Sr2TiSnO6 (I4/m), (100) surface, 5.6 Å film by PBE => ionization potential (IP) 5.5 eV
TiVSi₄(0 0 1) surface (No. 13), film thickness 5.8 Å by MS2 => mean density of states in a window of roughly ±0.2 eV centred on E_F 0.552 states/eV per atom
Nb₂WCo₉ (No. 160) by PET-OMat-S (machine-learned potential) => shear modulus (VRH average) 117.4 GPa, E_VRH 299.4 GPa, c11 393.4 GPa, c12 155.8 GPa, c13 121.1 GPa, c33 415.8 GPa
PbGeCSi (No. 160) by LAK => mean density of states in a window of roughly ±0.4 eV centred on E_F 0.066 states/eV per atom
GeSi₂O₆ (No. 5), silver incorporated on the silicon sublattice (Ag_Si), on 1 of 8 sublattice sites by PBE (remark: doubtful) => ΔE_sub 11.6 eV
hexagonal close-packed Zn by PET-OMAD-S (machine-learned potential) => bulk modulus B 80 GPa [experiment: bulk modulus 68.3 GPa (hcp, polycrystal)]
Hf₃Ge₂SiN₈ (No. 12) by PBE => calculated energy gap 1.3 eV
MgZn₃O₄ (No. 156), neutral magnesium vacancy (V_Mg), (0001) biaxial strain ε = -2%, 32-atom cell, relative to the pure elements by PBEsol => energy of formation 8.1 eV
Hf₃Si₃N₈ (No. 146), neutral nitrogen vacancy (V_N) (next to 3 Si), supercell size: 28 atoms by PBE => calculated largest spacing between adjacent energy levels near the Fermi level 1.158 eV, calculated HOMO-LUMO energy gap ΔE_HL 0.000 eV
LaOBiS₂ (No. 129), free-standing 2D crystal, number of layers: 1 by HSE06@PBE => calculated energy gap 1.3 eV [experiment: LaOBiS2 (P4/nmm): optical gap 1.0 eV (from a Tauc plot that assumes a direct transition, at an unstated temperature, by diffuse reflectance, on a powder)]
epsilon-Ti2N (P42/mnm), (001) surface, 4.6 Å film by PBE => mean density of states in a window of roughly ±0.2 eV centred on E_F 1.073 states/eV per atom
CrNbSe₃S, free-standing 2D crystal by PBEsol (remark: doubtful: the cell and its end members may not have kept one structure) => mixing enthalpy ΔH_mix with respect to CrNbSe₄ and CrNbS₄ in the same 2D structure -3.954 meV atom⁻¹
Ti2NbTaSi4 (Pmmm), neutral Ta vacancy, 32-atom cell by PBE => mean density of states in a window of roughly ±0.4 eV centred on E_F 0.600 states/eV per atom
GaAl₃N₄(1 0 0) surface (No. 31), film thickness 7.8 Å by PBE => E_vac − E_CBM 3.2 eV
rutile HfO2 (P42/mnm), (001) surface, 6.4 Å film by PBEsol => ionization potential (IP) 6.5 eV
Pt (Fm-3m) by r2SCAN (remark: doubtful) => mean density of states in a window of roughly ±0.4 eV centred on E_F 1.462 states/eV per atom